1T-TiS2 by DFT (LDA) -> lowest optical phonon at the zone centre (negative if imaginary) 194.2 cm⁻¹
Ba2ZrSnO6 [Fm-3m, #225] by DFT-HSE06 -> computed band gap 5.40 eV; vs observed: BaZr0.5Sn0.5O3 (alloy, Pm-3m): band gap = 4.2 eV (UV-vis diffuse reflectance at room temperature)